First-principles data

Hf6NiBi2 intermetallic in P-62m, no. 189 was studied in TM (remark: doubtful: it includes the strain energy of another functional's geometry), where its E_f equals -0.33 eV/atom.

the scandium iron aluminum oxide ScFe2AlO6 in P4/mmm, no. 123 was studied in optPBE-vdW, where its E_f equals -1.62 eV/atom.

Within DFT (r2SCAN), the hafnium tantalum carbide Hf5TaC6 in C2/m, no. 12 is found to have an E_f of -1.14 eV/atom.

Within hybrid DFT (HSE06), 84R-SiC in R3m is found to have an E_f of -0.31 eV/atom. Experimentally, SiC (F-43m) has a formation enthalpy of -73.1 kJ/mol (give or take 0.033, at 298 K).

Within DFT (r2SCAN), Tl2O6BrCl in R3m, no. 160 is found to have an E_f of -0.30 eV/atom.

Within MS1, CrPt2 intermetallic in I4/mmm, no. 139 (remark: doubtful: it includes the strain energy of another functional's geometry) is found to have an E_f of -0.43 eV/atom.

Ta2Co in I4/mcm was studied in SevenNet-0 (machine-learned potential), where its E_f equals -0.28 eV/atom.

Within hybrid DFT (HSE06), TaPt4SSe9 in P3m1, no. 156 (remark: doubtful: it includes the strain energy of another functional's geometry) is found to have an E_f of -0.56 eV/atom.

Within DFT (PBEsol), Ti3MnFe2 intermetallic in P4/mmm, no. 123 is found to have an E_f of -0.42 eV/atom.

Within LAK, C4H7BrINSe2 in Cc, no. 9 (remark: doubtful: it includes the strain energy of another functional's geometry) is found to have an E_f of -0.16 eV/atom.

Within RPA@PBEsol, the cobalt aluminum silicide Co2Al2Si in P-3m1, no. 164 (remark: doubtful: it includes the strain energy of another functional's geometry) is found to have an E_f of -0.43 eV/atom.

MnWB in P4/mbm was studied in DFT (PBEsol), where its E_f equals -0.35 eV/atom.

MoTiS2Se2 in P-6m2, no. 187 was studied in rev-vdW-DF2, where its E_f equals -1.01 eV/atom.

SrCaB4C4 in P4/nbm, no. 125 was studied in LAK (remark: doubtful: it includes the strain energy of another functional's geometry), where its E_f equals -0.42 eV/atom.

Ti4RhCo3 in P4/mmm was studied in DFT (PBEsol), where its E_f equals -0.49 eV/atom.

the thallium cadmium chromium bromide TlCdCrBr6 in P312, no. 149 was studied in SevenNet-l3i5 (machine-learned potential), where its E_f equals -0.95 eV/atom.

MgMn3Se2Te2 in P3m1, no. 156 was studied in DFT (r2SCAN), where its E_f equals -0.83 eV/atom.

Cd4ZnS5 in I-4m2 was studied in BEEF-vdW, where its E_f equals -0.72 eV/atom.

Within hybrid DFT (HSE06), Sr2SH2 in P-3m1, no. 164 is found to have an E_f of -1.26 eV/atom.

the potassium zirconium tantalum oxide K2ZrTaO6 in Fm-3m, no. 225 was studied in MACE-MPA-0 (machine-learned potential), where its E_f equals -2.70 eV/atom.

Cd3Hg2SSe4 in R3m, no. 160 was studied in DFT (PBEsol), where its E_f equals -0.42 eV/atom.

the titanium platinum sulfide TiPtS4 in P2/m, no. 10 was studied in rev-vdW-DF2, where its E_f equals -0.90 eV/atom.

Within DFT (PBEsol), K2Sb2TeSe3 in P1 is found to have an E_f of -0.61 eV/atom.

In2O in P-3m1 was studied in r2SCAN+rVV10 (remark: doubtful: it includes the strain energy of another functional's geometry), where its E_f equals -0.79 eV/atom.